Simulation summary

| formula | symmetry | case | measured | theory | remark | result |
|---|---|---|---|---|---|---|
| BaMn2SbAs | I4mm | - | - | r²SCAN | not the ground state; doubtful: it relaxed to a cell whose proportions differ from the given one's by over 8% | density of states within about 0.2 eV of the Fermi energy 0.541 states/eV per atom; spin polarization around the Fermi energy -35.48 %; Voigt–Reuss–Hill shear modulus 21.33 GPa; Hill Young's modulus E_H 54.13 GPa; elastic stiffness c11 81.29 GPa; elastic stiffness c12 16.49 GPa |
| Ca2RhN2 | I4/mmm | - | - | SevenNet-l3i5 (machine-learned potential) | - | bulk modulus B 77 GPa |
| RaInO6I | P312 | - | - | r²SCAN | - | average electron effective mass 0.46 m₀ |
| As4TeSe3Cl4 | P1 | - | - | rVV10 | - | bulk modulus B 28 GPa |
| Si7C | Pmm2 | uniaxially strained by -2.4% along [100] | - | PET-MAD-S 1.6 (machine-learned potential) | - | mean atomic volume 17 Å3/atom |
| Ti4InSiN2 | P-6m2 | - | - | HSE06 | - | lowest zone-center optical phonon frequency (negative if imaginary) 82.81 1/cm |
| Ba2NF | R-3m | (0001)-plane biaxial strain: +2.4%, cell clamped out of plane | - | BLYP | - | elastic strain energy 10.54 meV per atom; average in-plane normal stress (+ tensile, − compressive) 2.770 GPa |
| MgZn3Se4 | Pm | - | - | PBEsol | - | ε_s 9 |
| Ga2AlAs3 | P31m | - | - | PET-OMat-S (machine-learned potential) | - | elastic stiffness c44 32.89 GPa; Poisson's ratio from the Hill-averaged bulk and shear moduli 0.240; calculated Vickers hardness (empirical relation) 5.866 GPa; longitudinal wave speed c_L in a polycrystal 4.984 km/s; S-wave velocity of the polycrystalline material 2.917 km/s; elastic Debye temperature θ_D 335.2 K |
| CaO4Br2 | Ccce | - | - | MACE-MPA-0+D3(BJ) (machine-learned potential) | without LO-TO splitting | highest phonon wavenumber at q = 0 (without LO–TO splitting) 701 1/cm |
| β-CuCNS | P63mc | +5.4% shear deformation between [0001] and [1-100] | unstrained CuCNS (P63mc): band gap 3.6 eV | rSCAN | - | computed bandgap 2.2 eV |
| In3Al2Sb2As3 | R3m | uniaxially strained by +2% along [1-100] | - | r²SCAN | without LO-TO splitting | highest phonon wavenumber at q = 0 (without LO–TO splitting) 356 1/cm |